Simulation summary

Within r2SCAN, Cu9SbAs2S12 (space group I-42m) (remark: without LO-TO splitting) is found to have a maximum zone-center phonon frequency (no LO-TO splitting) of 343 cm⁻¹.
Ba4OF6 (space group P42/nmc) was studied in r2SCAN (remark: without LO-TO splitting), where its maximum zone-center phonon frequency (no LO-TO splitting) equals 364 cm⁻¹.
PbO (space group Cmcm) was studied in r²SCAN+rVV10 (remark: has imaginary modes; without LO-TO splitting), where its maximum zone-center phonon frequency (no LO-TO splitting) equals 445 cm⁻¹.
Within r²SCAN+rVV10, TiF4 (titanium(IV) fluoride) (space group P21/c, no. 14) (remark: without LO-TO splitting) is found to have a maximum zone-center phonon frequency (no LO-TO splitting) of 798 cm⁻¹.
Within r²SCAN+U, delafossite silver iron oxide (space group R-3m, no. 166) (remark: without LO-TO splitting) is found to have a maximum zone-center phonon frequency (no LO-TO splitting) of 633 cm⁻¹. Experiment gives AgFeO2 (R-3m) a highest zone-centre phonon of 645 cm⁻¹ (3R delafossite, single crystal, 300 K, Raman spectroscopy).
CaAlF5 (calcium pentafluoroaluminate) (space group P21/c, no. 14) was studied in r2SCAN (remark: without LO-TO splitting), where its maximum zone-center phonon frequency (no LO-TO splitting) equals 754 cm⁻¹.
Within r2SCAN, MgPdF6 (space group R-3, no. 148) (remark: without LO-TO splitting) is found to have a maximum zone-center phonon frequency (no LO-TO splitting) of 607 cm⁻¹.
Within r2SCAN, Ag2FeSiS4 (space group Pc, no. 7) (remark: without LO-TO splitting) is found to have a maximum zone-center phonon frequency (no LO-TO splitting) of 509 cm⁻¹.
AgBiCuF6 (space group C2/c) was studied in r2SCAN (remark: has imaginary modes; without LO-TO splitting), where its maximum zone-center phonon frequency (no LO-TO splitting) equals 482 cm⁻¹.
Within r2SCAN, SnP2O7 (stannic pyrophosphate) (space group P21/c, no. 14) (remark: without LO-TO splitting) is found to have a maximum zone-center phonon frequency (no LO-TO splitting) of 1266 cm⁻¹.
MnFeP4O12 (space group C2/c) was studied in r²SCAN+U (remark: without LO-TO splitting), where its maximum zone-center phonon frequency (no LO-TO splitting) equals 1318 cm⁻¹.
LuNbO4 (space group C2/m) was studied in r2SCAN (remark: without LO-TO splitting), where its maximum zone-center phonon frequency (no LO-TO splitting) equals 859 cm⁻¹.
MgHf(SO4)3 (space group R3c, no. 161) was studied in r2SCAN (remark: has imaginary modes; without LO-TO splitting), where its maximum zone-center phonon frequency (no LO-TO splitting) equals 1381 cm⁻¹.
RbZnP3O9 (space group R32, no. 155) was studied in r2SCAN (remark: has imaginary modes; without LO-TO splitting), where its maximum zone-center phonon frequency (no LO-TO splitting) equals 1264 cm⁻¹.
Within r²SCAN+rVV10, ZnBeTe2 (space group Pmn21) (remark: without LO-TO splitting) is found to have a maximum zone-center phonon frequency (no LO-TO splitting) of 486 cm⁻¹.
Within r2SCAN, Ba2CaUO6 (space group P21/c, no. 14) (remark: without LO-TO splitting) is found to have a maximum zone-center phonon frequency (no LO-TO splitting) of 731 cm⁻¹.
Within r2SCAN, BaCa2F8 (space group C2/m) (remark: has imaginary modes; without LO-TO splitting) is found to have a maximum zone-center phonon frequency (no LO-TO splitting) of 612 cm⁻¹.
Na2BO2(OH) (space group Pnma, no. 62) was studied in r2SCAN (remark: without LO-TO splitting), where its maximum zone-center phonon frequency (no LO-TO splitting) equals 2691 cm⁻¹.
Mg(NO3)2·2H2O (space group P21/c, no. 14) was studied in r²SCAN+rVV10 (remark: without LO-TO splitting), where its maximum zone-center phonon frequency (no LO-TO splitting) equals 3682 cm⁻¹.
Within r²SCAN+rVV10, LiH2F3 (space group Pnma) (remark: without LO-TO splitting) is found to have a maximum zone-center phonon frequency (no LO-TO splitting) of 2860 cm⁻¹.
KFeF3 (potassium iron trifluoride) (space group Cmmm, no. 65) was studied in r²SCAN+U (remark: has imaginary modes; without LO-TO splitting), where its maximum zone-center phonon frequency (no LO-TO splitting) equals 459 cm⁻¹.
TlHgAsS3 (space group Cmce) was studied in r²SCAN+rVV10 (remark: without LO-TO splitting), where its maximum zone-center phonon frequency (no LO-TO splitting) equals 383 cm⁻¹.
Na2Ca3Al2F14 (space group I213) was studied in r2SCAN (remark: without LO-TO splitting), where its maximum zone-center phonon frequency (no LO-TO splitting) equals 638 cm⁻¹.
Within r2SCAN, Mg5(BO3)3F (space group Pnma, no. 62) (remark: without LO-TO splitting) is found to have a maximum zone-center phonon frequency (no LO-TO splitting) of 1326 cm⁻¹.
Within r2SCAN, CaSi(PO4)2 (space group C2/m) (remark: has imaginary modes; without LO-TO splitting) is found to have a maximum zone-center phonon frequency (no LO-TO splitting) of 1236 cm⁻¹.
Within r²SCAN+rVV10, K4Re2OCl10 (space group I4/mmm, no. 139) (remark: without LO-TO splitting) is found to have a maximum zone-center phonon frequency (no LO-TO splitting) of 872 cm⁻¹.
La2ReO5 (space group I4/m, no. 87) was studied in r2SCAN (remark: without LO-TO splitting), where its maximum zone-center phonon frequency (no LO-TO splitting) equals 768 cm⁻¹.
Na4SrSi3O9 (space group R32, no. 155) was studied in r2SCAN (remark: has imaginary modes; without LO-TO splitting), where its maximum zone-center phonon frequency (no LO-TO splitting) equals 1070 cm⁻¹.
Within r2SCAN, TbBS3 (space group Pna21, no. 33) (remark: without LO-TO splitting) is found to have a maximum zone-center phonon frequency (no LO-TO splitting) of 881 cm⁻¹.
Within r²SCAN+U, CaCrF6 (space group R-3, no. 148) (remark: without LO-TO splitting) is found to have a maximum zone-center phonon frequency (no LO-TO splitting) of 632 cm⁻¹.
Within r2SCAN, WRu3 (space group Pmmn, no. 59) (remark: without LO-TO splitting) is found to have a maximum zone-center phonon frequency (no LO-TO splitting) of 236 cm⁻¹.
Ca2SeS (space group P4/mmm, no. 123) was studied in r2SCAN (remark: without LO-TO splitting), where its maximum zone-center phonon frequency (no LO-TO splitting) equals 222 cm⁻¹.